When Ge3 Pb2 Si1 (space group Cm, no. 8) (on the lattice of Sn2SiGe3) is calculated with HSE12s, the D(E) averaged from about 0.2 eV below to about 0.2 eV above EF is 0.022 states/eV per atom.
When hcp Rh (space group P63/mmc) (at 8 GPa) is calculated with HSE06 hybrid DFT, the calculated band-gap energy is 0.0 eV. Measurements on Rh (Fm-3m) at ambient pressure find a band gap of 0 eV (a metal, no gap).
We ran r2SCAN+rVV10 on InGaBP3 (space group P63mc) (-2% biaxial strain in the (0001) plane) and found that its V/N is 18 Å3/atom.
We ran r2SCAN meta-GGA on Sr2Al2Si2PN5 (space group P1) and found that its formation energy is -1.2 eV/atom.
We ran r2SCAN meta-GGA on Ag1 Ru1 Ti4 (space group P4/mmm, no. 123) and found that its V/N is 16 Å3/atom.
We ran HSE06@PBE on layered LiRhO₂ and found that its calculated minimum direct energy gap is 3.304 eV.
We ran r2SCAN-L on Cu4 Pd1 Y1 (space group R3m, no. 160) (remark: doubtful: the average over energy may be far from the value at the Fermi level itself, and can even change the other way) and found that its D(E) averaged from about 0.2 eV below to about 0.2 eV above EF is 0.547 states/eV per atom.
When stannite Ag₂CoSnS₄ (+1.6% biaxial strain in the (100) plane, other dimensions held) is calculated with HSE06 hybrid DFT, the highest Γ-point phonon frequency of the simulation cell is 350.0 cm^-1, the maximum local spin moment is 2.614 Bohr magnetons, the energy difference ΔE with respect to the unstrained lattice is 4.373 meV/atom and the average in-plane stress (tensile positive) is 1.835 GPa.